Computed values

[DFT-r2SCAN] tetragonal Ag12InSn3 [P4/mmm, tetragonal], neutral Sn self-interstitial, supercell size: 32 atoms, reference: pure elements (remark: doubtful): formation enthalpy = 2.89 eV
[MACE-MPA-0 (machine-learned potential)] monoclinic BiSb3S6 [P21/m, monoclinic], Zn replacing Sb (site 1 of 3), on 1 of 12 sublattice sites: ΔE_sub = -0.41 eV
[DFT-r2SCAN] tetragonal Zr2WGe2 [P4/mbm, tetragonal]: density of states within about 0.4 eV of the Fermi energy = 0.324 states/eV per atom
[DFT-HSE06] tetragonal TaMoN [P4/nmm, tetragonal], Zr replacing Ta, on 1 of 8 sublattice sites: density of states within about 0.4 eV of the Fermi energy = 0.208 states/eV per atom
[DFT-r2SCAN] La2Y3LuO9 [P3m1], neutral O vacancy (site 6 of 9), 45-atom cell, from the pure elements: formation enthalpy = 6.78 eV
[r2SCAN+rVV10] double perovskite Ba2NiMoO6 [Fm-3m]: V/N = 12.9 Å³/atom; vs experimental value: volume = 13.03 Å³/atom (diffraction)
[LDA (VWN)] hexagonal Zr2In [P63/mmc, hexagonal], (11-20) surface, 10.0 Å thick (remark: doubtful: it includes the strain energy of another functional's geometry): E_surf = 1.69 J/m²
[DFT-PBEsol] monoclinic Ag4CdGe2S7 [Cc, monoclinic], B replacing Ge (site 2 of 2), on 1 of 4 sublattice sites: ΔE_sub = 0.60 eV
[GAM] hexagonal KZnP [P63/mmc, hexagonal], (11-20) surface, 10.1 Å thick: EA = 2.56 eV
[PET-OMAD-S (machine-learned potential)] Mg4La2PtAg [Amm2], (110) surface, 9.7 Å film: E_surf = 0.98 J/m²
[DFT-PBEsol] trigonal RuTlTeO6 [P312, trigonal], (11-20) surface, 10.5 Å thick: ionisation energy = 5.81 eV
[mBEEF] tetragonal La5SnTe4 [I4/m, tetragonal], (100) surface, 10.2 Å thick (remark: doubtful): density of states within about 0.2 eV of the Fermi energy = 0.550 states/eV per atom
[DFT-PBEsol] tetragonal UOTe (uranium oxide telluride) [P4/nmm, tetragonal]: unit-cell parameter a = 3.939 Å, length of lattice vector c = 7.393 Å; vs experimental value: a = 4, c = 7.49 Å (PbFCl type)
[DFT-HSE06] hexagonal Y2NbIr3 [P63/mmc, hexagonal]: density of states within about 0.4 eV of the Fermi energy = 0.523 states/eV per atom
[rev-vdW-DF2] MgCu6Si2 [P4/mmm], neutral Si vacancy, 36-atom cell, from the pure elements (remark: doubtful: it includes the strain energy of another functional's geometry): formation enthalpy = 0.53 eV
[r2SCAN+SOC] rhombohedral SrCa2Mg2Ga2 [R-3m, rhombohedral], (11-20) surface, 12.1 Å thick (remark: doubtful: it includes the strain energy of another functional's geometry): E_surf = 0.82 J/m²
[DFT (LDA)] orthorhombic Ti3GaO [Cmcm, orthorhombic], (110) surface, 5.9 Å thick (remark: doubtful: it includes the strain energy of another functional's geometry): E_surf = 2.34 J/m²
[PBEsol+SOC] monoclinic CoVO4 [C2/m, monoclinic], (001) surface, 5.9 Å thick: magnetic moment = 0.39 Bohr magnetons per atom
[DFT-PBEsol] tetragonal ScHfSb [P4/nmm, tetragonal], In replacing Sb, on 1 of 8 sublattice sites: density of states within about 0.4 eV of the Fermi energy = 0.787 states/eV per atom
[HISS] monoclinic MgY2Te4 [C2/m, monoclinic], (110) surface, 12.2 Å thick: ionisation energy = 5.95 eV
[DFT-r2SCAN] orthorhombic magnesium germanium nitride, Ag replacing Mg, on 1 of 8 sublattice sites: net spin magnetisation per cell = 1 μB, highest spin moment of any atom = 0.264 μB
[DFT-r2SCAN] La2OsFeSi4 [Pm]: unit-cell parameter a = 4.251 Å, lattice constant b = 4.111 Å, length of lattice vector c = 8.822 Å, theoretical density = 7.061 g/cm³, nearest-neighbor distance averaged over all atoms = 2.557 Å, mean separation ⟨d⟩ between osmium and its 4 closest neighbors = 2.346 Å
[WC] rhombohedral ScIn3S6 [R3, rhombohedral], Ga replacing In (site 1 of 3), on 1 of 12 sublattice sites: computed width of the largest electronic gap close to E_F = 1.285 eV, computed energy gap between occupied and unoccupied states = 1.285 eV
[DD-RSH-CAM] monoclinic Sr2Bi2O5 [P21/m, monoclinic]: computed width of the largest electronic gap close to E_F = 4.015 eV, computed energy gap between occupied and unoccupied states = 4.015 eV